* K2NiO2 in I4/mmm: DFT (r2SCAN) bulk modulus B 34 GPa
* NbVF6 in P-1: DFT (HSE06) HSE06 generalized Kohn–Sham gap underlying the G₀W₀ calculation 1.75 eV
* LuPt2Sb in P63/mmc: DFT (PBE) calculated density 14.10 g cm⁻³, ΔE vs. competing phases 106 meV atom⁻¹, cohesive energy E_c 5.38 eV/atom, density of states at the Fermi energy 0.66 per eV per atom
* Hg3Re2O8 in P-1: hybrid DFT (HSE06) calculated smallest direct band-gap energy E_g,dir 3.02 eV
* MnFe2Au in Fm-3m: DFT (r2SCAN) calculated E_gap 0.00 eV
* Eu4Be3Si5 in P-6m2: DFT (r2SCAN) bulk modulus B 68 GPa
* LaPtAl3 in I4mm: DFT (PBE) net magnetization 0.00 μB/atom
* Sr4Co4O9 in P2/m: r²SCAN+U calculated density 4.97 g cm⁻³, ΔE vs. competing phases 81 meV atom⁻¹
* ScWOs2B2 in P-62m: DFT (r2SCAN) calculated density 14.41 g cm⁻³, ΔE vs. competing phases -77 meV atom⁻¹, cohesive energy E_c 7.35 eV/atom, density of states at the Fermi energy 0.25 per eV per atom
* TaTe2Br6 in P-1: r²SCAN+D4 formation energy from the elements -0.76 eV/atom
* Cs2AuAs in Cmcm: DFT (r2SCAN) calculated density 6.04 g cm⁻³, ΔE vs. competing phases -126 meV atom⁻¹, cohesive energy E_c 2.53 eV/atom
* KMg(CO3)(HCO3)·H2O in P21: PBE0 calculated E_gap 7.54 eV
* copper(I) tetracyanoborate in P-43m: DFT (PBE) atomic volume 16.0 A^3/atom
* BeCN2 in I-4m2: hybrid DFT (HSE06) formation energy from the elements -0.45 eV/atom
* Pr2Co3Si5 in Ibam: DFT (PBE) calculated density 6.26 g cm⁻³, ΔE vs. competing phases 12 meV atom⁻¹, density of states at the Fermi energy 0.58 per eV per atom
* double half-Heusler Ti2FeNiSb2 in I-42d: DFT (PBE) formation energy from the elements -0.58 eV/atom
* K2Fe3O6 in C2/m: r²SCAN+U atomic volume 13.2 A^3/atom
* CsCd4P3 in P4/mmm: DFT (r2SCAN) formation energy from the elements -0.30 eV/atom
* TiPO3F3 in P-1, ISPIN = 1: r²SCAN+rVV10 G 19.1 GPa, tensile modulus 48.8 GPa
* LaRhSi in P4/nmm: r²SCAN+rVV10 atomic volume 21.0 A^3/atom
* K2LiYSb2 in P-4m2: DFT (r2SCAN) calculated density 3.37 g cm⁻³, ΔE vs. competing phases -20 meV atom⁻¹, cohesive energy E_c 2.99 eV/atom
* cubic perovskite CsCaF3 in Pm-3m: DFT (r2SCAN) occupied Cs p-band center -4.29 eV, energy gap above the Cs p band 2.30 eV
* HfNi2OsB2 in P6222: DFT (r2SCAN) net magnetization 0.00 μB/atom
* La3Mn2As2F7 in P4mm: r²SCAN+U largest local moment 4.26 μ_B, saturation magnetic polarisation J_s 0.00 T, ferromagnetic stabilization energy relative to the lowest competing magnetic order -236.5 meV per magnetic atom
* CsPdF3 in Pm-3m: DFT (r2SCAN) formation energy from the elements -2.14 eV/atom
* BaFe2P2 in I4/mmm: DFT (PBE) calculated density 5.76 g cm⁻³, ΔE vs. competing phases -134 meV atom⁻¹, cohesive energy E_c 4.58 eV/atom, density of states at the Fermi energy 0.53 per eV per atom
* Ra2MnO4 in Imm2: r²SCAN+rVV10 calculated density 8.71 g cm⁻³, ΔE vs. competing phases 39 meV atom⁻¹, cohesive energy E_c 5.19 eV/atom
* LaI9 in R-3c: r²SCAN+rVV10 atomic volume 47.9 A^3/atom
* CeVO4 in I41/a: DFT (r2SCAN) bulk modulus B 132 GPa; vs observed: CeVO4 (zircon, I41/amd): bulk modulus 125 GPa (powder, 300 K, high-pressure synchrotron XRD)
* V2CO in R-3m: DFT (PBE) bulk modulus B 251 GPa
* ordered Ta0.5Nb0.5Co2In in P4/mmm: DFT (r2SCAN) net magnetization 0.00 μB/atom
* LuAgSi in P-62m: DFT (r2SCAN) formation energy from the elements -0.59 eV/atom